Simulation summary

As$_4$K$_5$ (space group No. 14)
functional: GGA-PBEsol
crystallographic density D$_x$: 2.62 g/cm3
formation energy with respect to competing phases: 81 meV/atom
D(E$_F$): 0.36 per eV per atom

K2MgGe (space group Cmcm), (311) surface
functional: r²SCAN
surface energy per unit area: 0.41 J m⁻²

AuPt$_3$ (space group No. 164)
functional: r²SCAN
crystallographic density D$_x$: 20.52 g/cm3
formation energy with respect to competing phases: 31 meV/atom
E$_{coh}$ per atom: 5.06 eV per atom
D(E$_F$): 1.21 per eV per atom

Cu$_2$GeKSe$_4$ (space group No. 121)
functional: r²SCAN+rVV10
bulk elastic modulus: 48 GPa

Ag2Sn5Te7 (space group P-1)
functional: r²SCAN
atomic volume: 29.6 A^3/atom

Cl$_2$F$_2$RbTl$_3$(01$\bar{1}$8) (space group No. 166)
functional: r²SCAN+rVV10
surface energy per unit area: 0.21 J m⁻²

Sr2AgO3 (space group Immm), (112) surface
functional: r²SCAN
surface energy per unit area: 0.86 J m⁻²

MgNiPt$_2$ (space group No. 123)
functional: r²SCAN
bulk elastic modulus: 182 GPa

S$_8$V$_5$ (space group No. 12)
functional: GGA-PBEsol
remark: the magnetic order is undecided
site magnetic moment (max.): 1.27 μB
μ$_{0M}$: 0.00 T
magnitude of the spin polarisation P at the Fermi energy: 0.00 %
energy by which FM order is favored over the best competing order: -4 meV per magnetic atom
experiment: ordered moment 1.5 μB (for V, neutron diffraction)

Ac$_2$Ce$_2$O$_7$(211) (space group No. 227)
functional: r²SCAN+rVV10
surface energy per unit area: 1.42 J m⁻²

LuIr2B2 (space group I4/mmm)
functional: GGA-PBEsol
net magnetization: 0.00 μ_B/atom

NbSiTa (space group No. 62)
functional: r²SCAN
bulk elastic modulus: 210 GPa

Ca5Al2As6 (space group Pbam)
functional: r²SCAN+rVV10
bulk elastic modulus: 57 GPa

corundum-type O$_3$V$_2$(01$\bar{1}$2) (space group No. 167)
functional: r²SCAN+rVV10
work function φ: 3.91 eV
experiment: O3V2 (R-3c): work function 4.9 eV (photoemission spectroscopy)

MgHg4S5 (space group I-4)
functional: DD-RSH-CAM with spin-orbit coupling
calculated E$_g$^dir − E$_g$ (DD-RSH-CAM): 0.00 eV

Se$_2$TeZn$_3$ (space group No. 156)
functional: r²SCAN
crystallographic density D$_x$: 5.41 g/cm3
formation energy with respect to competing phases: 31 meV/atom
E$_{coh}$ per atom: 2.68 eV per atom